[PBEsol] Sc3V3Bi2 (Amm2), at 0.5 GPa (remark: doubtful): density of states N(E) averaged over approximately EF ± 0.2 eV = 1.177 states/eV per atom
[PBE] Ho3Co3As2P (I41md): ΔEf = -0.9 eV per atom
[r2SCAN+rVV10] NbMoW2S4Se4 (P-6m2): ΔEf = -0.9 eV per atom
[LDA] YScTa2O8 (P2), -1.5% uniaxial strain along [100]: hole conductivity effective mass (directional harmonic mean) = 2.173 m0, E_strain = 1.034 meV/atom, longitudinal stress in uniaxial tension (+) or compression (−) = -2.080 GPa
[HSEsol] cuprous aluminum chloride (P2/m): theoretical direct band gap = 3.601 eV; vs measured: CuAlCl4 (P-42c): optical gap 4.3 eV (powder, diffuse reflectance edge)
[MACE-MPA-0 (machine-learned potential)] CrNiSe2 (P-3m1): B0 = 85 GPa
[MACE-MPA-0 (machine-learned potential)] Ni5Au2 (C2/m), -1% biaxial strain in the (001) plane: cell volume per atom = 13 Å^3/atom
[PBEsol] SrCd2As2 (P-3m1): wavenumber of the lowest-lying optical phonon at the Brillouin zone centre (negative if imaginary) = 61.71 cm⁻¹